DFT results

HSE06+D3 run on RuO4 (C2/c), -1% biaxial strain in the (001) plane finished: longest distance from O to its first shell of neighbours = 1.670 Å, strain normal to the (001) plane = 0.498 %
MACE-MPA-0 (machine-learned potential) run on AgIn6Sn (P4/mmm, no. 123) finished: elastic constant C44 = 7.54 GPa, Poisson's ratio (Hill average) = 0.430, longitudinal speed of sound in a polycrystal = 2.531 km/s, transverse speed of sound in a polycrystal = 0.886 km/s, elastic Debye temperature = 101.5 K
r2SCAN meta-GGA run on KMn2Cl7 (Cmmm) (remark: not the ground state) finished: energy of formation = -1.45 eV per atom
r2SCAN meta-GGA run on V7Sn (I4/mmm, no. 139) (remark: without LO-TO splitting) finished: top optical phonon = 301 cm⁻¹
EAM (force field) run on Ag7Ni2 (Fmmm, no. 69) finished: shear modulus (Hill average) = 37.69 GPa, Young's modulus (Hill average) = 101.9 GPa, energy relative to the I4/mmm structure = 8.58 meV/atom, Poisson's ratio (Hill average) = 0.352, longitudinal speed of sound in a polycrystal = 4.052 km/s, transverse speed of sound in a polycrystal = 1.936 km/s
GW (G0W0 from r2SCAN) run on Ga2Al3PAs4 (Imm2, no. 44), at the lattice parameters of In2Al3PAs4 finished: calculated band gap = 1.80 eV
r2SCAN meta-GGA run on BaAgPSe4 (I-4) (remark: doubtful: it relaxed to a cell whose proportions differ from the given one's by over 8%) finished: mean electron mass = 1.95 electron masses
r2SCAN+D3(BJ) run on ordered Hf0.5Ti0.5S2 (C2/m, no. 12) finished: density = 4.754 g/cm³, mean distance to the nearest neighbour = 2.452 Å, lattice constant a = 13.05 Å, lattice constant b = 3.520 Å, lattice constant c = 6.092 Å, β of the conventional cell = 117.7 °
SevenNet-0 (machine-learned potential) run on Ir5Ni (Cmmm, no. 65) finished: bulk modulus = 318 GPa
PET-OMAD-S (machine-learned potential) run on LaZnAlGaPb (P4mm, no. 99) (remark: doubtful: it relaxed to a cell whose proportions differ from the given one's by over 8%) finished: volume = 22.9 Å³ per atom
vdW-DF2 run on YCu2GeP (I4mm, no. 107) (remark: doubtful: it includes the strain energy of another functional's geometry) finished: energy of formation = -0.31 eV per atom
DFT-LDA run on TaTiNbMo5 (I4mm) (remark: doubtful: it includes the strain energy of another functional's geometry) finished: energy of formation = -0.13 eV per atom
DFT-LDA run on C6H9N3S2 (P2_1, no. 4), ε_biax = +3% in the (001) plane, all other strains zero finished: mean electron mass = 1.98 electron masses
r2SCAN meta-GGA run on Zr4VCrN6 (C2/m, no. 12) finished: volume = 11.3 Å³ per atom
PET-OMat-S (machine-learned potential) run on Cd6S5Se (C222) finished: energy of formation = -0.64 eV per atom
r2SCAN meta-GGA run on SrMnSb2 (P4/nmm), +1.5% biaxial strain in the (001) plane, other dimensions held finished: net moment = 0.00 μB per atom
rev-vdW-DF2 run on selenious anhydride (Pmc2_1, no. 26), +1% (010) biaxial strain (remark: doubtful: it relaxed to a cell whose proportions differ from the given one's by over 8%) finished: onset of strong absorption (10 per μm) = 3.771 eV, reflectance at 589 nm = 16.50 %, refractive index at 589 nm = 2.368, extinction coefficient at 589 nm = 0.000, refractive index at 193 nm = 1.758, extinction coefficient at 193 nm = 1.559 [lab value: unstrained SeO2 (P42/mbc): refractive index = 1.76 (at 589 nm)]
r2SCAN meta-GGA run on BaNbAs2 (P63/mmc) finished: density of states within about 0.2 eV of the Fermi level = 0.604 states/eV per atom
HSE06 hybrid DFT run on InAlPSb (P21/m), -1% biaxial strain in the (001) plane finished: calculated band gap = 0.00 eV
r2SCAN meta-GGA run on TiCu2Zn (P4/mmm) (remark: doubtful: it includes the strain energy of another functional's geometry) finished: energy of formation = -0.08 eV per atom
mBEEF run on Cd6TiO8 (Fm-3m, no. 225), 2 GPa finished: calculated band gap = 0.84 eV
HSE06 hybrid DFT run on Sc6MgZnO2 (Fm-3m, no. 225), -0.8% (110) biaxial strain finished: calculated band gap = 0.00 eV
r2SCAN meta-GGA run on Cr8Al (I4/mmm, no. 139), uniaxially strained by -0.5% along [001] finished: mean transverse strain = 0.111 %
HSE06 hybrid DFT run on Ti5Ga3 (Cmmm, no. 65) finished: volume = 15.9 Å³ per atom [lab value: Ti5Ga3 (P63/mcm): volume = 16.55 Å³/atom (diffraction)]